{"formula": "Na8GeO6", "sg": "P63cm", "xc": "r2SCAN meta-GGA", "E_f [eV per atom]": -1.64}
{"formula": "Cs2NaGdCl6", "sg": "Fm-3m", "xc": "r2SCAN+rVV10", "E_f [eV per atom]": -2.52, "experimental value": "formation enthalpy = -2380 kJ/mol, or -2.467 eV/atom (ideal cryolite (elpasolite), cubic, single crystal, 298 K, solution calorimetry with thermochemical cycle)"}
{"formula": "VSr3Br8", "sg": "#21", "xc": "r2SCAN+U+rVV10", "E_f [eV per atom]": -2.03}
{"formula": "(C4H8O2S2)(C4H6O4)", "sg": "P-1", "xc": "r2SCAN+rVV10", "E_f [eV per atom]": -0.49}
{"formula": "GaY4AsSe2", "sg": "#10", "xc": "r2SCAN meta-GGA", "E_f [eV per atom]": -1.68}
{"formula": "ZnPd6Mg", "sg": "#123", "xc": "r2SCAN meta-GGA", "E_f [eV per atom]": -0.39}
{"formula": "GdO2H2Br", "sg": "#11", "xc": "r2SCAN+rVV10", "E_f [eV per atom]": -2.20}
{"formula": "SnIn2CdBr6", "sg": "#99", "xc": "r2SCAN+rVV10", "E_f [eV per atom]": -0.77}